orthorhombic Au$_2$CdGeSe$_2$Te$_2$ (Fmm2) by PBEsol -> volume 28 Å³ per atom
tetragonal Co$_2$NiGe$_3$ (P4/mmm) by r²SCAN -> volume 12 Å³ per atom
orthorhombic Ta$_5$Sn (Cmmm) by r²SCAN -> volume 18 Å³ per atom
trigonal W$_2$Ru$_7$Pt (P3m1) by PBEsol -> volume 14 Å³ per atom
Ti2Mo8AlNi (P-1), at 9 GPa by r²SCAN -> volume 15 Å³ per atom
trigonal In$_2$AgAu$_3$Sn$_3$ (P3m1) by r²SCAN+rVV10 -> volume 23 Å³ per atom
monoclinic Zr$_2$CoGe (P2$_1$/m), (010) biaxial strain, ε = +0.5% by PBEsol -> volume 17 Å³ per atom
cubic GaSb (Pa$\bar{3}$), (111) biaxial strain, ε = +1.6% by PET-OMAD-S (machine-learned potential) -> volume 27 Å³ per atom
orthorhombic CaZn (Pnma) by MACE-MPA-0 (machine-learned potential) -> volume 26 Å³ per atom
GePb2 (P-3m1) by r²SCAN -> volume 29 Å³ per atom
HgMn6Te7 (I-4m2) by MACE-MPA-0 (machine-learned potential) -> volume 34 Å³ per atom
YbIn (Pm-3m) by r²SCAN -> volume 27 Å³ per atom [expt.: volume = 28.05 Å³/atom (diffraction)]
tetragonal HfTi$_4$C$_4$P (I4/mmm) by r²SCAN -> volume 12 Å³ per atom
orthorhombic Ti$_6$NbAl$_5$ (Cmmm) by PET-OMAD-S (machine-learned potential) -> volume 16 Å³ per atom
orthorhombic Nb$_3$C$_4$ (Immm) by r²SCAN -> volume 10 Å³ per atom
orthorhombic Hf$_4$Ru$_3$Co (Pmmm), (001) biaxial strain, ε = -1% by PET-OMat-S (machine-learned potential) -> volume 17 Å³ per atom
orthorhombic BaFeNiP$_2$ (F222) by MACE-MPA-0 (machine-learned potential) -> volume 18 Å³ per atom
orthorhombic Sc$_4$TeS$_2$ (Cmcm), (010) biaxial strain, ε = +1% by r²SCAN -> volume 21 Å³ per atom
AgPbSeF (P4/nmm), +1% biaxial strain in the (001) plane by PBEsol -> volume 20 Å³ per atom
Na2LiPSe4 (I-4) by PBEsol -> volume 24 Å³ per atom
tetragonal Ba$_2$ScO$_4$ (I4/mmm) by SevenNet-l3i5 (machine-learned potential) -> volume 17 Å³ per atom
Cu2GeSe3 (Cmc21), -1% biaxial strain in the (010) plane by HSE06 -> volume 22 Å³ per atom [expt.: unstrained Cu2GeSe3 (Cc): volume = 21.48 Å³/atom (293 K, diffraction)]
4H-SnS$_2$, under uniaxial strain of +1% in the [11$\bar{2}$0] direction by HSE06+D3 -> volume 24 Å³ per atom
orthorhombic MgAgZn$_2$S$_4$ (Ama2) by PBEsol -> volume 21 Å³ per atom
ZnAl2SnO6 (R3), R3 order with 100% unlike pairs by SevenNet-l3i5 (machine-learned potential) -> volume 10 Å³ per atom
rhombohedral ordered AlAs$_{0.4}$Sb$_{0.6}$ (R$\bar{3}$m) by PBEsol -> volume 21 Å³ per atom
cubic YCuO$_3$ (Pm$\bar{3}$m) by WC -> volume 10 Å³ per atom
Ru3Ge (Fm-3m) by PBEsol -> volume 14 Å³ per atom
hexagonal La$_2$ScFeO$_6$ (P$\bar{6}$m2) by PBEsol -> volume 18 Å³ per atom
orthorhombic TaFeNi$_2$ (Amm2) by EAM (force field) -> volume 12 Å³ per atom
SrZrF6 (R-3) by GAM -> volume 22 Å³ per atom
orthorhombic SrPdS$_2$O (Cmcm) by PBEsol -> volume 18 Å³ per atom